- Sc5Al3N8 (P2/m), Zn substituting for Al (site 1 of 2), 1 in 6: r2SCAN unit-cell parameter a 6.135 angstrom, unit-cell parameter b 3.086 angstrom, unit cell dimension c 8.760 angstrom, ⟨dNN⟩ (dopant site, 6-fold coordination) 2.225 angstrom, atomic volume change ΔΩ/Ω0 1.099 %
- W₃Ge (#223): r2SCAN unit-cell parameter a 4.963 angstrom
- Ba₅La₃S₈ (#166), Cs dopant on a Ba site (site 2 of 3), 1-in-10 replacement: r2SCAN unit-cell parameter a 8.733 angstrom, unit cell dimension c 21.88 angstrom, ⟨dNN⟩ (dopant site, 6-fold coordination) 3.253 angstrom, atomic volume change ΔΩ/Ω0 1.534 %
- Hf₃Fe₂In₃ (#157), Ga dopant on an In site, 1-in-9 replacement: r2SCAN unit-cell parameter a 7.209 angstrom, unit cell dimension c 3.227 angstrom, ⟨dNN⟩ (dopant site, 12-fold coordination) 2.985 angstrom, atomic volume change ΔΩ/Ω0 -1.250 %
- Hg₄S₂SeTe (#25): r2SCAN unit-cell parameter a 4.351 angstrom, unit-cell parameter b 8.701 angstrom, unit cell dimension c 6.152 angstrom
- YRh₃P (#107): r2SCAN unit-cell parameter a 3.965 angstrom, unit cell dimension c 10.39 angstrom
- Ni₂Cu₃Al₃ (#189), In dopant on an Al site, 1-in-9 replacement: r2SCAN unit-cell parameter a 6.504 angstrom, unit cell dimension c 2.757 angstrom, ⟨dNN⟩ (dopant site, 12-fold coordination) 2.684 angstrom, atomic volume change ΔΩ/Ω0 2.652 %
- LaCo₄B (#191): PBEsol unit-cell parameter a 5.059 angstrom, unit cell dimension c 6.731 angstrom [expt.: a = 5.172 Å (CeCo4B type, 298 K)]
- Cr₅P₄ (#87): PBEsol unit-cell parameter a 8.695 angstrom, unit cell dimension c 2.934 angstrom
- Ta2NiGe (P21/m): r2SCAN unit-cell parameter a 5.114 angstrom, unit-cell parameter b 3.606 angstrom, unit cell dimension c 7.058 angstrom, ρ_calc 13.40 g/cm3, average nearest-neighbor distance 2.451 angstrom, angle between the a and c axes of the conventional cell 110.1 deg
- Sn₂Ge₅Si₅ (#115): r2SCAN unit-cell parameter a 4.048 angstrom, unit cell dimension c 17.18 angstrom
- In2Al5As6Sb (R3m): r2SCAN unit-cell parameter a 4.138 angstrom, unit cell dimension c 71.45 angstrom
- MgSn₅Te₆ (#12): r2SCAN unit-cell parameter a 7.728 angstrom, unit-cell parameter b 13.39 angstrom, unit cell dimension c 7.743 angstrom, ρ_calc 6.084 g/cm3, average nearest-neighbor distance 3.086 angstrom, angle between the a and c axes of the conventional cell 109.5 deg
- BaAu₂SiS₃Se (#1), Mg dopant on an Au site (next to 2 S), 25% Mg doping: r2SCAN unit-cell parameter a 6.765 angstrom, unit-cell parameter b 6.228 angstrom, unit cell dimension c 6.419 angstrom, ⟨dNN⟩ (dopant site, 2-fold coordination) 2.582 angstrom, atomic volume change ΔΩ/Ω0 -3.560 %
- VMoO₅ (#85), Nb dopant on a Mo site, 1-in-4 replacement: PBEsol unit-cell parameter a 6.586 angstrom, unit cell dimension c 4.457 angstrom, ⟨dNN⟩ (dopant site, 4-fold coordination) 1.840 angstrom, atomic volume change ΔΩ/Ω0 0.805 %
- Rh₂PdSb (#139): r2SCAN unit-cell parameter a 4.155 angstrom, unit cell dimension c 7.150 angstrom
- Ru2CuAl3 (P4/nmm): r2SCAN unit-cell parameter a 4.239 angstrom, unit cell dimension c 8.760 angstrom
- CdIn₄As₄Se (#160), Ge dopant on an As site (site 1 of 4), 1-in-16 replacement: r2SCAN unit-cell parameter a 4.312 angstrom, unit cell dimension c 53.34 angstrom, ⟨dNN⟩ (dopant site, 4-fold coordination) 2.627 angstrom, atomic volume change ΔΩ/Ω0 0.141 %
- Y₈CTe₃S₃ (#166): r2SCAN unit-cell parameter a 7.982 angstrom, unit cell dimension c 20.99 angstrom
- PtAg₂Cu₃ (#47): r2SCAN unit-cell parameter a 2.756 angstrom, unit-cell parameter b 3.729 angstrom, unit cell dimension c 8.256 angstrom
- CaScCuS₃ (#63), Sb dopant on a S site (5-fold site), 1-in-18 replacement: r2SCAN unit-cell parameter a 3.744 angstrom, unit-cell parameter b 12.63 angstrom, unit cell dimension c 9.829 angstrom, average distance from the impurity site to its closest neighbour 2.536 angstrom
- LaCoN₃ (#2): r2SCAN unit-cell parameter a 4.219 angstrom, unit-cell parameter b 5.404 angstrom, unit cell dimension c 7.006 angstrom
- Heusler TiCo₂Si: PBEsol unit-cell parameter a 5.681 angstrom, ρ_calc 7.022 g/cm3, average nearest-neighbor distance 2.460 angstrom, average distance from Ti to its 8 nearest neighbors 2.460 angstrom [expt.: a = 5.733 Å (L2_1 Heusler, 300 K)]
- La₂Hf₃O₉ (#197), Sc dopant on a Hf site, 1-in-6 replacement: r2SCAN unit-cell parameter a 9.382 angstrom, ⟨dNN⟩ (dopant site, 6-fold coordination) 2.099 angstrom, atomic volume change ΔΩ/Ω0 -0.915 %
- C49-TiSi₂: r2SCAN unit-cell parameter a 3.528 angstrom, unit-cell parameter b 13.51 angstrom, unit cell dimension c 3.564 angstrom [expt.: TiSi2 (Cmcm): a = 3.55, b = 13.49, c = 3.55 Å (film, X-ray diffraction, on the paper's own axes)]
- Fe₄PdNi₅ (#47): PBEsol unit-cell parameter a 2.525 angstrom, unit-cell parameter b 3.492 angstrom, unit cell dimension c 12.72 angstrom, ρ_calc 9.228 g/cm3, average nearest-neighbor distance 2.467 angstrom, average distance from Fe to its 12 nearest neighbors 2.497 angstrom
- WO₃ (#113): r2SCAN unit-cell parameter a 7.564 angstrom, unit cell dimension c 3.900 angstrom
- chalcopyrite AgInTe₂, Cd dopant on an Ag site, 1-in-8 replacement: r2SCAN unit-cell parameter a 6.540 angstrom, unit cell dimension c 12.95 angstrom, ⟨dNN⟩ (dopant site, 4-fold coordination) 2.858 angstrom, atomic volume change ΔΩ/Ω0 1.625 %
- Ba₂Au₄AgGa₃ (#115), Li dopant on a Ga site (4-fold site), 1-in-12 replacement: r2SCAN unit-cell parameter a 4.709 angstrom, unit cell dimension c 10.55 angstrom, ⟨dNN⟩ (dopant site, 4-fold coordination) 2.938 angstrom, atomic volume change ΔΩ/Ω0 0.382 %
- TaRuRhNi (#47), Pt dopant on a Ru site, 1-in-8 replacement: r2SCAN unit-cell parameter a 3.677 angstrom, unit-cell parameter b 3.836 angstrom, unit cell dimension c 3.898 angstrom, ⟨dNN⟩ (dopant site, 12-fold coordination) 2.710 angstrom, atomic volume change ΔΩ/Ω0 0.369 %
- ordered Sr₀.₈Ca₀.₂O (#87): HSE06 unit-cell parameter a 8.038 angstrom, unit cell dimension c 5.096 angstrom, ρ_calc 4.747 g/cm3, average nearest-neighbor distance 2.491 angstrom, smallest interatomic separation 2.455 angstrom
- ordered Cd₀.₈Hg₀.₂O (#12): r2SCAN unit-cell parameter a 11.12 angstrom, unit-cell parameter b 3.349 angstrom, unit cell dimension c 8.217 angstrom